First-principles data

We ran PBEsol on InAlO3 [R3m] (remark: doubtful: it includes the strain energy of another functional's geometry) and found that its E_form is -2.32 eV atom⁻¹.

We ran PBEsol on Al₂CS [R3m] (-3.6% (0001) biaxial strain) (remark: doubtful) and found that its orientationally averaged effective hole mass (harmonic average) is 0.521 m_e.

We ran PBEsol on tausonite (strontium titanate) and found that its bulk modulus K is 186 GPa. When it is measured, the bulk modulus is 178.7 GPa (perovskite, isothermal).

We ran MACE-MPA-0 (machine-learned potential) on Cr₂VTa₄N₇ [C2/m] and found that its bulk modulus K is 230 GPa.

We ran rev-vdW-DF2 on Sn₃Ge₅Se₇Te [Pm] and found that its E_form is -0.30 eV atom⁻¹.

We ran PBEsol on MoBaS₄ [I4₁/a] (-1% strain applied along the [001] axis) (remark: doubtful: the result may have an error that comes from the set-up or the analysis) and found that its electron effective mass is 1.49 m_e.

When MnTi2SnO6 [R3] is calculated with LDA (remark: doubtful: it includes the strain energy of another functional's geometry), the E_form is -2.66 eV atom⁻¹.

When ordered HgSe₀.₂₅Te₀.₇₅ [P4̄3m] (-3.6% strain applied along the [111] axis) is calculated with PBE0 (remark: doubtful: the step to a band edge, which was taken from another method's bands, may not hold here), the theoretical minimum direct band gap is 0.859 eV.

We ran PBE+D3(BJ) on Bi₇AsSe₄ [P3m1] and found that its E_form is -0.16 eV atom⁻¹.

We ran LAK on body-centered cubic tantalum and found that its bulk modulus K is 193 GPa. As measured, it has a bulk modulus of 200 GPa.

We ran rev-vdW-DF2 on GaN (gallium nitride) [P6₃/mmc] and found that its volume is 15.8 A^3/atom. Measurements on GaN (P63mc) find a volume of 11.52 Å³/atom (diffraction).

We ran rSCAN on SnAlMn₆C₂ [P4/mmm] (remark: doubtful: it includes the strain energy of another functional's geometry) and found that its E_form is -0.02 eV atom⁻¹.

We ran PBEsol on ordered Ga₀.₂₅Al₀.₇₅As [Amm2] and found that its volume is 22.9 A^3/atom.

We ran r2SCAN on Ru₄EuP₁₂ [Im3̄] and found that its maximum local spin moment is 6.652 μB.

When LiMgMnF6 [C2/c] is calculated with r2SCAN, the net magnetic moment μ is 0.45 μB per atom.

We ran LAK on ordered W₀.₅Mo₀.₅N [Imm2] and found that its mean density of states in a window of roughly ±0.4 eV centred on EF is 0.532 states/eV per atom.

We ran PBE on Fe₂Mo₂NbSc [Imm2] (+1% strain applied along the [010] axis) and found that its mean density of states in a window of roughly ±0.2 eV centred on EF is 1.016 states/eV per atom, its strain-induced change in total energy is 1.059 meV/atom and its longitudinal stress in uniaxial tension (+) or compression (−) is 2.505 GPa.

When In2Ga2P3As [R3m] (+1.5% biaxial strain in the (0001) plane) is calculated with PBEsol, the (0001) out-of-plane strain is -0.760 %.

When KInP₂O₇ (potassium indium diphosphate) [C2] is calculated with MACE-MPA-0 (machine-learned potential), the volume is 16.8 A^3/atom. Experiment gives KInP2O7 (P21/c) a volume of 14.16 Å³/atom (293 K, diffraction).

We ran HSE06 on wurtzite AlAs [P63mc] (on the lattice of GaAs) and found that its theoretical energy gap is 2.46 eV. As measured, unstrained AlAs (F-43m) has a band gap of 2.16 eV (approximate).

When Pt2Mo-type Ni₂V (+0.75% (010) biaxial strain) is calculated with PBEsol, the volume is 11.0 A^3/atom. In the lab, unstrained Ni2V (Immm) shows a volume of 11.57 Å³/atom (diffraction).

We ran HSE06@PBE on GaAl2P2N [Imm2] and found that its theoretical energy gap is 1.64 eV.

When MgB₂TiO₆ [R3̄] is calculated with PBEsol (remark: without LO-TO splitting), the maximum zone-center phonon frequency (no LO-TO splitting) is 1204 cm^-1.

We ran HSE06@PBE on Hf₂CaBaO₆ [Pmm2] and found that its theoretical energy gap is 5.60 eV.

We ran WC on MoTa₅N₆ [P6̄m2] (+1.2% (0001) biaxial strain) and found that its mean density of states in a window of roughly ±0.4 eV centred on EF is 0.173 states/eV per atom.

When ordered MoSe₀.₂₅Te₁.₇₅ [P3m1] is calculated with HSE06@PBE, the theoretical energy gap is 0.89 eV.

When PbCdSSe [R3m] (+0.8% (0001) biaxial strain) is calculated with CHGNet 0.3.0 (machine-learned potential), the strain-induced change in total energy is 0.378 meV/atom and the average of the two in-plane principal stresses (tension taken as positive) is 0.296 GPa.

When PbSc2ZrO6 [P21/c] is calculated with PBEsol, the theoretical minimum direct band gap is 1.624 eV.

When Al2B3N3P2 [Cm] (at 5 GPa) is calculated with GLLB-SC (remark: doubtful), the electron effective mass is 0.50 m_e.

When VNiKF₆ [Imma] is calculated with r2SCAN, the net magnetic moment μ is 0.00 μB per atom.

When MnZn [Pm-3m] is calculated with PBEsol, the bulk modulus K is 143 GPa.

When Ni₉Pt₂Fe [P4/mmm] is calculated with PBEsol, the net magnetic moment μ is 0.81 μB per atom.